Computed values

When GeS (Pnma) is measured, the volume is 20.48 Å³/atom (diffraction). Within r²SCAN+D4, GeS (space group P2_1/c) is found to have a V/N of 21.6 Å^3/atom.
EuPd3 (space group Pm-3m) was studied in DFT-r2SCAN, where its V/N equals 17.9 Å^3/atom.